Computed values

Formula	Space group	Method	Remark	Result	expt.
Ni₂AuSn₄	R3̄m	WC	-	density of states within about 0.4 eV of the Fermi level 0.387 states/eV per atom	-
CaYAgAl	F4̄3m	DFT (LDA)	doubtful: it includes the strain energy of another functional's geometry	formation energy -0.30 eV per atom	-
Heusler Co2MnGa	Fm-3m	DFT-PBEsol	-	net magnetic moment 1.02 μB per atom	saturation moment per atom 0.975 μB (L2_1 full Heusler, single crystal, 50 K, vibrating sample magnetometry)
CsCl-type CaCd	-	DFT-PBEsol	-	computed band gap 0.00 eV	-